Calculations on SrPbBr4 [P4/nmm] (at 8 GPa) with r²SCAN+D3(BJ) yield a relative volume change of -20.23 %.
With PBE, we obtain for Sn3Bi2 [Pn-3m] (+1.5% uniaxial strain along [111]) (remark: doubtful: the k-mesh, or the interpolation on it, may be too coarse) an electronic density of states near the Fermi level (within about 0.2 eV) of 0.363 states/eV per atom.
With r²SCAN, we obtain for Nb2CPb [P6_3/mmc] an electronic density of states near the Fermi level (within about 0.2 eV) of 0.429 states/eV per atom.
Calculations on ordered LiTa0.5Nb0.5O3 [Amm2] (+4.5% biaxial strain in the (100) plane, other dimensions held) with PBEsol (remark: doubtful) yield a hole effective mass (harmonic mean over directions) of 3.999 m_e.
Calculations on TiNb2N3 [Immm] (+1% uniaxial strain along [001]) with PBE yield a cell volume per atom of 10.4 Å³ per atom.
Calculations on ordered Sr0.5Ca0.5O [R-3m] (at 6 GPa) with CHGNet 0.3.0 (machine-learned potential) (remark: without LO-TO splitting) yield a maximum zone-center phonon frequency (no LO-TO splitting) of 420 cm^-1.
With r²SCAN, we obtain for CoNiPAs [Pmm2] an a-axis lattice constant of 3.475 Å, a cell length b of 4.953 Å, a c-axis length of 5.988 Å, a density ρ of 7.203 g/cm³ and a mean nearest-neighbor separation of 2.323 Å.
Calculations on CaAgNiF6 [P-31c] with r²SCAN yield a magnetization M of 0.33 Bohr magnetons per atom.
Calculations on ordered Zn0.5Cd0.5Ga2O4 [F-43m] (at 2.5 GPa) with HSE06@PBE yield a computed band gap of 3.69 eV.
With PBEsol, we obtain for CeCo2Ga2 [I4/mmm] a density ρ of 8.329 g/cm³, a mean nearest-neighbor separation of 2.488 Å, an a-axis lattice constant of 4.044 Å, a c-axis length of 9.688 Å and a mean Co-site bond distance (CN = 4) of 2.328 Å.
Calculations on CoNiGeSi [P2_1] (+1% uniaxial strain along [010]) with PET-MAD-S 1.6 (machine-learned potential) yield an energy difference ΔE with respect to the unstrained lattice of 0.505 meV atom⁻¹ and a uniaxial stress (tension positive) of 1.438 GPa.
With LDA (VWN), we obtain for LaCu4Ni [Cmmm] an electronic density of states near the Fermi level (within about 0.2 eV) of 0.533 states/eV per atom.
With GW (G₀W₀@PBE), we obtain for GaAlPAs [Pmm2] (-2.4% uniaxial strain along [010], other dimensions held) a computed lowest direct band-gap energy E_dir of 1.805 eV.
With PBE, we obtain for Pb2ZrSnO6 [P4/mmm] a hole effective mass (harmonic mean over directions) of 0.480 m_e.
Calculations on TiNbO4 [I-4m2] (-0.8% uniaxial strain along [110]) with TPSS yield a computed band gap of 0.00 eV.
With rSCAN, we obtain for a freestanding sheet of GeSb2Te4 (-1% biaxial strain in its plane) an energy difference ΔE with respect to the unstrained lattice of 1.858 meV atom⁻¹ and an avg. in-plane σ2D (tension > 0) of -1.273 N/m.
With PBE+D3(BJ), we obtain for ordered BiSbSe1.5Te1.5 [R3m] (+1% uniaxial strain along [1-100]) (remark: doubtful: the gap is so narrow that the bands may be inverted) a hole effective mass (harmonic mean over directions) of 0.119 m_e.
Calculations on PbSi3C4 [P3m1] with MACE-MPA-0 (machine-learned potential) yield a Hill shear modulus of 97.76 GPa, a Young's modulus (Voigt–Reuss–Hill average) of 249.6 GPa, a single-crystal elastic constant C11 of 333.3 GPa, a single-crystal elastic constant C12 of 106.2 GPa, a single-crystal elastic constant C13 of 107.7 GPa and a single-crystal elastic constant C33 of 369.4 GPa.
Calculations on FeCo2Ni3 [C2/m] with PET-OMat-S (machine-learned potential) yield a Hill shear modulus of 89.38 GPa and a Young's modulus (Voigt–Reuss–Hill average) of 231.9 GPa.
Calculations on HfVSiGe [Pmm2] (+2.4% biaxial strain in the (001) plane) with PBEsol yield a longest Hf–X distance (X = first-shell neighbor) of 3.033 Å and an εzz (z normal to the (001) plane) of -2.565 %.
Calculations on α-MnSO4 (+1.6% uniaxial strain along [010]) with PBE yield a highest spin moment of any atom of 4.546 μ_B, an energy difference ΔE with respect to the unstrained lattice of 0.583 meV atom⁻¹ and a uniaxial stress (tension positive) of 1.242 GPa. In the lab, unstrained MnSO4 (Cmcm) shows an ordered moment of 4.8 μB (for Mn, 4.2 K, neutron powder diffraction).
Calculations on Cs6Cr2O5 [Cm] (+1% uniaxial strain along [100]) with WC yield an electronic density of states near the Fermi level (within about 0.4 eV) of 0.352 states/eV per atom, a spin polarization near EF of 27.48 % and a highest spin moment of any atom of 2.095 μ_B.
Calculations on beta-cristobalite SiO2 [I-42d] (+0.5% biaxial strain in the (001) plane) with PBE yield an εzz (z normal to the (001) plane) of -0.200 %.
Calculations on CuBiSbCl [P3m1] with PET-MAD-S 1.6+D3(BJ) (machine-learned potential) yield a cell volume per atom of 29.2 Å³ per atom.
Calculations on NbWTiVO8 [Cm] with LDA yield an electronic density of states near the Fermi level (within about 0.4 eV) of 0.443 states/eV per atom, a spin polarization near EF of 26.52 % and a highest spin moment of any atom of 0.995 μ_B.
With HSE06, we obtain for InVNAs [P3m1] a computed band gap of 0.00 eV.
With r²SCAN, we obtain for ordered Cd0.5Hg0.5Te [Pmc2_1] (+3.6% uniaxial strain along [100]) a longest Cd–X distance (X = first-shell neighbor) of 2.862 Å and an average strain perpendicular to the loading direction of -1.271 %.
With PBE+D3, we obtain for ordered In0.5Ga0.5S [R3m] a Hill shear modulus of 20.44 GPa, a Young's modulus (Voigt–Reuss–Hill average) of 50.52 GPa, a single-crystal elastic constant C11 of 89.33 GPa, a single-crystal elastic constant C12 of 25.89 GPa and a single-crystal elastic constant C13 of 12.32 GPa.
Calculations on VSnS4 [P2/m] (-0.8% uniaxial strain along [001]) with LDA yield a magnetization M of 0.10 Bohr magnetons per atom.
Calculations on LiFeNbO4 [Imma] (no spin) with LDA yield a computed band gap of 0.00 eV.
Calculations on ordered Ba0.75Sr0.25CoO3 [Pm] (no spin) with PBEsol (remark: doubtful) yield an electronic density of states near the Fermi level (within about 0.4 eV) of 0.688 states/eV per atom.
Calculations on Mn2FeNi9 [Cmmm] (+1% biaxial strain in the (001) plane) with MACE-MPA-0 (machine-learned potential) yield an energy difference ΔE with respect to the unstrained lattice of 1.971 meV atom⁻¹ and a ⟨σ∥⟩ (tension positive) of 2.705 GPa.